Benchmark for chalcopyrite NaPN2

### Lattice constant a
| source | value | notes |
|---|---|---|
| r2SCAN | 4.959 Å | calculated |
| PBEsol | 4.967 Å | calculated |
| measured | 4.972 Å | quoted from Landskron et al. |

### Lattice constant c
| source | value | notes |
|---|---|---|
| r2SCAN | 6.983 Å | calculated |
| PBEsol | 7.011 Å | calculated |
| measured | 6.976 Å | quoted from Landskron et al. |

### Volume
| source | value | notes |
|---|---|---|
| the RPA on the volume (on PBEsol's orbitals) | 10.75 Å³/atom | calculated |
| r2SCANh | 10.66 Å³/atom | calculated |
| r2SCAN | 10.73 Å³/atom | calculated |
| PBEsol | 10.81 Å³/atom | calculated |
| GAM | 10.98 Å³/atom | calculated |
| LDA | 10.55 Å³/atom | calculated |
| PBE | 11.06 Å³/atom | calculated |
| AFQMC on the volume (with the RPA's size correction) | 10.72 Å³/atom | calculated |
| HSE06 | 10.73 Å³/atom | calculated |
| r2SCAN+rVV10 | 10.65 Å³/atom | calculated |
| AFQMC on the volume (with the RPA's size correction and r2SCAN's curve) | 10.73 Å³/atom | calculated |
| PET-OMAD-S (machine-learned potential) | 10.83 Å³/atom | calculated |
| PBE0 | 10.72 Å³/atom | calculated |
| PET-OMat-S (machine-learned potential) | 11.01 Å³/atom | calculated |
| measured | 10.78 Å³/atom | diffraction |